DFT results

Sc6NiRu2Ir3 (C2/m) was studied in r²SCAN, where its shortest bond length from Ir to its first coordination sphere equals 2.759 Å and its maximum distance from Ir to its first-shell neighbors equals 2.770 Å.
In4AlPAs4 (Imm2) was studied in r²SCAN, where its ΔH_f equals -0.4 eV/atom.
AuSeH (P-1, no. 2) was studied in r2SCAN+D3(BJ), where its mass density equals 7.301 g/cm^3, its mean NN distance equals 1.869 Å, its lattice parameter a equals 3.672 Å, its lattice parameter b equals 6.187 Å, its cell parameter along the c axis equals 6.432 Å and its average distance from the Se site to its 3 nearest neighbors equals 2.464 Å.
Rb₃CsTe₂ (P-4m2, no. 115) was studied in SevenNet-l3i5 (machine-learned potential), where its C44 equals 4.33 GPa, its Poisson's ratio (Hill) equals 0.315, its longitudinal sound velocity v_l (polycrystalline) equals 2.313 km/s, its polycrystalline shear wave velocity equals 1.204 km/s and its Debye temperature from elastic wave velocities equals 105.5 K.
Within HSEsol, Pd₂MgCa₂ (Immm, no. 71) (under biaxial strain of +0.8% in the (001) plane) is found to have a theoretical band gap of 0.0 eV.
kesterite-type CZTS (uniaxially strained by -4.5% along [001], zero transverse strain) was studied in HSE, where its theoretical band gap equals 1.4 eV.
Within GGA-PBEsol, RbBiO2 (C2/c) is found to have a static dielectric constant of 12.
Within MS-PBEl, Ba2PdAuP2 (P-6m2) is found to have a ΔH_f of -1.0 eV/atom.
Within GGA-PBEsol, Sc₃Sb₂S (Immm, no. 71) is found to have a bulk modulus K of 80 GPa.
Within r2SCAN50, rock-salt ZnO (Fm-3m) (+1% uniaxial strain along [001]) is found to have an average volume per atom of 9 A^3/atom. Experimentally, unstrained ZnO (P63mc) has a volume of 11.90 Å³/atom (293 K, diffraction).
Cu3Au-type InNi₃ (under uniaxial strain of +1% in the [110] direction) was studied in r²SCAN (remark: without LO-TO splitting), where its maximum zone-center phonon frequency (no LO-TO splitting) equals 256 cm⁻¹.
PbLiSb (F-43m, no. 216) was studied in HSE, where its average volume per atom equals 32 A^3/atom.
Within r²SCAN, Pd₄W (R-3m, no. 166) is found to have a density of states N(E) averaged over approximately E_F ± 0.2 eV of 1.154 states/eV per atom.
Hg₄S₂SeTe (I-4, no. 82) was studied in GGA-PBEsol (remark: without LO-TO splitting), where its maximum zone-center phonon frequency (no LO-TO splitting) equals 256 cm⁻¹.
SrO2 (Pa-3) was studied in r²SCAN, where its theoretical band gap equals 3.6 eV.
Within HSE, Ga₄NP₂As (R3m, no. 160) is found to have an average volume per atom of 19 A^3/atom.
niobium monoxide (Pm-3m, no. 221) was studied in HSEsol+SOC, where its theoretical band gap equals 0.0 eV. Measurements on NbO (Pm-3m) find a band gap of 0 eV (NaCl type, a metal, no gap).
Within PET-OMAD-S (machine-learned potential), PdV (Pmma, no. 51) is found to have a lowest zone-center optical phonon frequency (negative if imaginary) of 102.5 cm⁻¹.
Within HSE06+D3(BJ), C₂Cl₄S₂ (P2₁/c, no. 14) is found to have a lowest zone-center optical phonon frequency (negative if imaginary) of 17.20 cm⁻¹.
Within PET-OMAD-S (machine-learned potential), aluminum nitride (F-43m, no. 216) (under +3.6% shear between [001] and [110]) is found to have a lowest zone-center optical phonon frequency (negative if imaginary) of 635.9 cm⁻¹.
Cs₃SeO₄H (P-43m, no. 215) was studied in r²SCAN, where its ΔH_f equals -1.2 eV/atom.
Within PET-OMat-S+D3(BJ) (machine-learned potential), 4H-tin disulfide (P6₃mc, no. 186) (under +1.5% shear between [1-100] and [11-20]) (remark: without LO-TO splitting) is found to have a maximum zone-center phonon frequency (no LO-TO splitting) of 358 cm⁻¹. In the lab, unstrained SnS2 (P-3m1) shows a highest zone-centre phonon of 339 cm⁻¹ (single crystal, room-temperature far-infrared reflectivity).
LuLaN2 (R-3m) was studied in GGA-PBEsol (remark: without LO-TO splitting), where its maximum zone-center phonon frequency (no LO-TO splitting) equals 519 cm⁻¹.
Within GAM, RhMo₂ (Cmme, no. 67) is found to have a density of states N(E) averaged over approximately E_F ± 0.2 eV of 0.840 states/eV per atom.